formula & symmetry & case & theory & calculated electronic band gap [eV] & experiment \\
\hline
cesium auride (CsAu) & Pm$\bar{3}$m, no. 221 & -2.4% strain applied along the [001] axis & HSE06@PBE & 1.0 & unstrained CsAu (Pm-3m): optical gap = 2.6 eV (optical absorption) \\
anduoite (ruthenium diarsenide) & - & - & GW (G0W0@PBEsol) & 0.8 & band gap = 0.69 eV (powder, temperature-dependent resistivity) \\